Calculated properties

Formula & Space group & Method & Volume [Å³ per atom] & observed \\
\hline
Ba2TaSnO6 & Fm-3m & DFT-PBE & 15.6 & - \\
triclinic In2BAlSb4 & P1, #1 & DFT-PBEsol & 28.7 & - \\
HfZrO4 & Pmmn & PET-OMat-S (machine-learned potential) & 11.4 & - \\
orthorhombic Na-Pb compound Na3Pb2 & Cmmm, #65 & DFT (LDA) & 28.6 & - \\
GaAs & I-4m2 & MACE-MPA-0 (machine-learned potential) & 23.6 & GaAs (F-43m): volume = 22.59 Å³/atom (diffraction) \\
tetragonal BaBiO2Br & I4mm, #107 & MACE-MPA-0+D3(BJ) (machine-learned potential) & 22.8 & - \\
tetragonal Sr-Al compound SrAl4 & I4/mmm, #139 & PET-OMat-S (machine-learned potential) & 22.3 & - \\
cubic ordered Mg0.75Cd0.25 & Pm-3m, #221 & DFT-PBE & 21.9 & - \\
cubic ordered Al0.25Ga0.75Sb & P-43m, #215 & PBE+D3(BJ) & 28.9 & - \\
triclinic Cd8Zn3HgS2Se10 & P1, #1 & DFT-PBE & 27.5 & - \\
B2 TiZn & Pm-3m, #221 & PET-MAD-S 1.6 (machine-learned potential) & 15.3 & - \\
rhombohedral Be-Ti compound BeTi & R-3m, #166 & MACE-MPA-0 (machine-learned potential) & 12.5 & - \\